DFT results

Crystal & Symmetry & Functional & Atomic volume [Å³/atom] & measured \\
\hline
scheelite-type calcium wolframate & - & PBE0 & 13 & volume 13.04 Å³/atom (298 K, diffraction) \\
hexagonal ReB$_{4}$ (rhenium tetraboride) & #194 & BLYP & 8 & - \\